Within PBEsol, tetragonal Mg2Zn3O5 (I4/mmm, No. 139) (remark: doubtful: two programs disagree under PBEsol) is found to have a Tr(κ_L)/3 at 300 K of 12.67 W/mK, a basal-plane (⊥ c) lattice thermal conductivity at T = 300 K of 13.64 W/mK and an average lattice thermal conductivity of the isotopically pure crystal at 300 K of 12.86 W/mK.
Within r²SCAN+D3(BJ)-ATM, tetragonal silver aluminium diselenide (P-4m2, No. 115) is found to have a computed band gap of 1.36 eV. In the lab, AgAlSe2 (I-42d) shows a band gap of 2.7 eV (powder, diffuse reflectance).
hexagonal Sr2Zn2GeSn (P-6m2, No. 187) (lattice parameters set to Ba2Zn2GeSn values) was studied in PBEsol+D3(BJ), where its computed band gap equals 0.00 eV.
Within HSE06, tetragonal ZrInGa2 (I-4m2, No. 119) is found to have a min. optical phonon freq. at Γ (imag. as negative) of 85.96 cm⁻¹.
ScZr3Sn2 (P-4m2) was studied in PBEsol, where its cell volume per atom equals 22.3 Å3/atom.
rhombohedral SnBi2Se2Te2 (R3m, No. 160) (+0.8% equibiaxial strain in (0001)) was studied in optB86b-vdW (remark: doubtful: the gap is so narrow that the bands may be crossed or inverted), where its computed direct gap E_g,dir equals 0.027 eV.
Within r²SCAN0+SOC, SrK2SiS3Se (P1) is found to have a computed direct gap E_g,dir of 5.238 eV.
monoclinic GaAl2N2P (P21, No. 4) was studied in HSE06, where its computed direct gap E_g,dir equals 3.796 eV.
Within HSE06, orthorhombic CaSn2Se3 (Immm, No. 71) (remark: without LO-TO splitting) is found to have a top zone-centre optical mode of 185 cm⁻¹.
tetragonal In2Al3P5 (I-4m2, No. 119) was studied in SCAN, where its cell volume per atom equals 22.3 Å3/atom.
orthorhombic BaTiMnP2O (Pmmm, No. 47) (lattice parameters set to BaTiMnAs2O values) was studied in r2SCAN, where its N(E) within ~0.2 eV of E_F equals 0.442 states/eV per atom, its spin polarisation of the electronic states near the Fermi level equals -4.13 % and its maximum local spin moment equals 3.596 μ_B.
cubic RuPd3Al4 (Im-3m, No. 229) was studied in WC, where its computed band gap equals 0.00 eV.
WRu2Ni (I4/mmm) was studied in HSE06, where its min. optical phonon freq. at Γ (imag. as negative) equals 130.3 cm⁻¹.
Within LDA, monoclinic MgZn7S4O4 (Cm, No. 8) is found to have a cell volume per atom of 14.9 Å3/atom.
Within GFN1-xTB (tight binding), 3R-niobium(IV) sulfide (+3% shear deformation between [11-20] and [0001]) (remark: doubtful: it relaxed to a cell whose proportions differ from the given one's by over 8%) is found to have a min. optical phonon freq. at Γ (imag. as negative) of 148.1 cm⁻¹.
Cu2CdSiTeS3 (Cm) was studied in PBEsol, where its G_Hill equals 27.35 GPa, its Hill Young's modulus E_H equals 73.18 GPa, its max. Γ phonon freq. (computed cell) equals 477.1 cm⁻¹, its enthalpy of mixing ΔH_mix from the I-42m end members Cu2CdSiS4 and Cu2CdSiTe4 equals 33.04 meV/atom, its Poisson's ratio (Voigt–Reuss–Hill average) equals 0.338 and its v_L (polycrystal) equals 4.745 km/s.
triclinic PdPtS4Cl4 (P-1, No. 2) was studied in PET-OMAD-S+D3(BJ) (machine-learned potential), where its cell volume per atom equals 19.2 Å3/atom.
orthorhombic TiIrRhPt (Pmmm, No. 47) was studied in r2SCAN, where its N(E) within ~0.4 eV of E_F equals 0.513 states/eV per atom and its max. Γ phonon freq. (computed cell) equals 249.8 cm⁻¹.
Within PBEsol+U, rhombohedral barium metatitanate (+2.4% equibiaxial strain in (0001)) (remark: doubtful) is found to have an elastic strain energy of 15.58 meV/atom and an average in-plane normal stress (+ tensile, − compressive) of 8.284 GPa.
Within PBEsol, MgCdZnTe3 (P2) is found to have a cell volume per atom of 28.2 Å3/atom.
monoclinic Cu2CdSiSe2Te2 (C2, No. 5) was studied in PET-MAD-S 1.6 (machine-learned potential) (remark: without LO-TO splitting), where its top zone-centre optical mode equals 375 cm⁻¹.
Within HISS+SOC, W3MoN4 (Pm) is found to have a N(E) within ~0.2 eV of E_F of 0.535 states/eV per atom.
Within HSE06, cubic CrIr3 (Pm-3m, No. 221) (remark: doubtful) is found to have a magnetic moment of 0.37 μB per atom.
monoclinic Cd2Zn2SeS3 (C2, No. 5) was studied in Stillinger-Weber (force field), where its incompressibility equals 70 GPa.